Pu5Pt3 (P63/mcm): theory against experiment

Volume. Calculations give 24.24 Å³/atom with r²SCAN. Experiment gives 23.78 Å³/atom (diffraction) and 23.74 Å³/atom (diffraction).

Density. Calculations give 15.46 g/cm³ with r²SCAN. Experiment gives 15.4 g/cm³ (Mn5Si3 type).